| compound | space group | system | method | remark | cell volume per atom [Å³ per atom] | lab value |
|---|---|---|---|---|---|---|
| WTiO4 | P-6m2 | - | r2SCAN+D3(BJ)-ATM | - | 11.4 | - |
| SiO2 (silica) | P6_322 | under biaxial strain of +0.75% in the (11-20) plane | PBE | - | 16.4 | unstrained SiO2 (P3121): volume = 12.58 Å³/atom (diffraction) |
| Mo5B2Si T2 phase | - | under biaxial strain of -1.2% in the (001) plane | r2SCAN | - | 12.4 | unstrained Mo5B2Si (I4/mcm): volume = 12.47 Å³/atom (diffraction) |
| delafossite copper scandium oxide | R-3m | - | PET-OMat-S (machine-learned potential) | - | 13.1 | volume = 12.75 Å³/atom (diffraction) |
| Ni2Al | P-3m1 | - | EAM (force field) | - | 10.9 | - |
| HfAu | Pm-3m | - | r2SCAN | - | 19.2 | - |
| Al2O3 | Pna21 | -2% biaxial strain in the (001) plane | PET-OMat-S+D3(BJ) (machine-learned potential) | - | 8.8 | unstrained Al2O3 (Pna21): volume = 9.03 Å³/atom (diffraction) |
| ordered Hf0.5Ti0.5RuO4 | P2/m | ε_[100] = -1.2%, uniaxial | PBEsol | - | 10.9 | - |
| GeSi3C4 | Cm | +1% biaxial strain in the (001) plane | PET-MAD-S 1.6 (machine-learned potential) | - | 11.3 | - |
| Li (lithium) | Fm-3m | under biaxial strain of +1% in the (111) plane | MEAM (force field) | - | 21.6 | unstrained Li (Fm-3m): volume = 21.35 Å³/atom (diffraction) |
| ordered AuAg2Cl2.5Br0.5 | P3m1 | - | PET-OMAD-S (machine-learned potential) | doubtful: it relaxed to a cell whose proportions differ from the given one's by over 8% | 24.8 | - |
| ReNiAs | F-43m | - | MACE-MPA-0 (machine-learned potential) | - | 15.1 | - |
| Ga5AlSb6 | Pm | - | PBEsol | - | 28.7 | - |
| Hf2TiN3 | P-3m1 | under biaxial strain of +1.5% in the (0001) plane | PBE | - | 11.2 | - |
| Ta3Cu | Pm-3m | - | PBEsol | - | 16.3 | - |
| ZnMnTe2 | Pmmm | - | SevenNet-l3i5 (machine-learned potential) | - | 23.7 | - |
| delta-tungsten mononitride | P-6m2 | ε_[1-100] = -0.5%, uniaxial | r2SCAN | - | 10.2 | unstrained WN (P-6m2): volume = 10.23 Å³/atom (diffraction) |
| NiTi | P2_1/m | under biaxial strain of -4.5% in the (010) plane | MEAM (force field) | doubtful: it relaxed to a cell whose proportions differ from the given one's by over 8% | 13.4 | unstrained NiTi (P21/m): volume = 13.73 Å³/atom (diffraction) |
| auricupride (Cu3Au) | - | - | LDA | - | 12.4 | volume = 13.08 Å³/atom (diffraction) |
| TaNbCo3Cu3 | P-6m2 | under biaxial strain of -1.2% in the (11-20) plane | PBEsol | - | 12.1 | - |
| LiNi2Sn | Fm-3m | under biaxial strain of +2% in the (110) plane | r2SCAN | - | 13.4 | unstrained LiNi2Sn (Fm-3m): volume = 13.25 Å³/atom (diffraction) |
| ordered Mg0.75Zn0.25S0.5Se0.5 | I4/mmm | - | PBE | - | 19.0 | - |
| trigonal tellurium | - | - | LDA | - | 32.1 | volume = 33.99 Å³/atom (diffraction) |
| ordered Zr0.5Ti0.5N | P4/mmm | under biaxial strain of -1% in the (110) plane | PBE | - | 10.8 | - |
| diamond-cubic germanium | - | - | r2SCAN+rVV10 | - | 22.8 | volume = 22.63 Å³/atom (diffraction) |
| HfVO4 | R-3m | - | MACE-MPA-0 (machine-learned potential) | - | 10.1 | - |
| anatase titanium dioxide | - | ε_[110] = -1%, uniaxial | GFN1-xTB (tight binding) | - | 10.2 | unstrained TiO2 (I41/amd): volume = 11.17 Å³/atom (diffraction) |
| Se (selenium) | P3_121 | under biaxial strain of -0.75% in the (0001) plane | revPBE+D3(BJ) | - | 23.8 | unstrained Se (P3221): volume = 27.10 Å³/atom (diffraction) |
| alpha-GeTe | R3m | - | PET-OMat-S (machine-learned potential) | - | 28.3 | GeTe (Fm-3m): volume = 27.16 Å³/atom (diffraction) |
| Sr3Bi4 | Fdd2 | - | PBE | - | 38.3 | - |
| zinc blende indium arsenide | - | under biaxial strain of -4.5% in the (001) plane | PBEsol | - | 27.0 | unstrained InAs (F-43m): volume = 27.79 Å³/atom (diffraction) |
| InAlS3 | P6_3/mmc | - | SevenNet-l3i5 (machine-learned potential) | - | 21.2 | - |